First-principles data

monoclinic Li3TaO4 (lithium orthotantalate) [No. 12] was studied in r²SCAN+D3(BJ)-ATM, where its volume equals 9.2 Å^3/atom. Experiment gives Li3TaO4 (C2/c) a volume of 9.43 Å³/atom (293 K, diffraction).
tetragonal AgInGa4S4Se4 [No. 111] was studied in evGW0@r²SCAN, where its calculated bandgap energy equals 1.58 eV.
Within r²SCAN-L, In5N2PAs2 [R3m] is found to have a volume of 22.6 Å^3/atom.
Within LDA, LiGaSn2O6 [R3] is found to have a calculated bandgap energy of 2.19 eV.
In5NP2As2 [R3m] (at 2 GPa) was studied in r²SCAN+D3(BJ)-ATM, where its calculated bandgap energy equals 0.00 eV.
monoclinic PtCl3I [No. 12] was studied in TASK (remark: doubtful), where its directionally averaged hole effective mass (harmonic mean) equals 4.122 m₀.
rhombohedral Zn6HgS6Se [No. 160] was studied in LDA (remark: doubtful: it includes the strain energy of another functional's geometry), where its heat of formation equals -0.73 eV atom⁻¹.
cubic YGaF6 [No. 225] was studied in r2SCAN (remark: doubtful), where its directionally averaged hole effective mass (harmonic mean) equals 3.885 m₀.
Within HSE06, cubic TiAuIn [No. 216] is found to have a calculated bandgap energy of 0.72 eV.
Within r²SCAN+rVV10, orthorhombic HfVW2 [No. 65] is found to have a mean density of states in a window of roughly ±0.2 eV centred on E_F of 0.889 states/eV per atom and a Fermi velocity averaged over the Fermi surface of 4.406 10⁵ m/s.
tetragonal Ir3Si2Al [No. 123] was studied in PBEsol, where its bulk elastic modulus equals 258 GPa.
Within r2SCAN, orthorhombic InGa3Al2Sb6 [No. 25] (remark: without LO-TO splitting) is found to have a highest Γ-point phonon frequency of 325 1/cm.